Computed values

| Compound | Symmetry | Method | Result | observed |
|---|---|---|---|---|
| fcc nickel | - | LAK | elastic constant C12 156.8 GPa; elastic constant C44 143.8 GPa; largest spin moment on one atom 0.829 μB; Poisson's ratio (Hill average) 0.275; longitudinal speed of sound in a polycrystal 6.299 km/s; transverse speed of sound in a polycrystal 3.509 km/s | C12 150 GPa (fcc, single crystal), C44 131.7 GPa (0 K), ordered moment 0.6 μB (fcc, for Ni, 0 K, neutron diffraction), Poisson's ratio 0.31 (293 K), longitudinal speed of sound 5600 m/s (298 K), transverse speed of sound 3.15 km/s (298 K, isotropic average from elastic moduli) |
| bcc Fe | Im-3m | AM05 | elastic constant C12 180.3 GPa; elastic constant C44 126.4 GPa; largest spin moment on one atom 2.103 μB | C12 141 GPa (α, bcc, single crystal, 298 K), C44 116 GPa (α (ferrite), single crystal), ordered moment 2.2 μB (for Fe, polarized neutron diffraction) |
| face-centered cubic cobalt metal | - | DFT (LDA) | elastic constant C12 207.2 GPa; elastic constant C44 178.8 GPa; largest spin moment on one atom 1.441 μB; Poisson's ratio (Hill average) 0.290; longitudinal speed of sound in a polycrystal 6.579 km/s; transverse speed of sound in a polycrystal 3.579 km/s | C12 160 GPa (298 K), C44 92 GPa (298 K), Poisson's ratio 0.337 (β (fcc), 298 K); Co (P63/mmc): transverse speed of sound 3000 m/s; Co (cubic close-packed (fcc), nanocrystalline, Fm-3m): ordered moment 1.8 μB (film, 21.6 nm, for Co, 300 K, SQUID magnetometry); Co (hcp, P63/mmc): longitudinal speed of sound 5730 m/s (293 K) |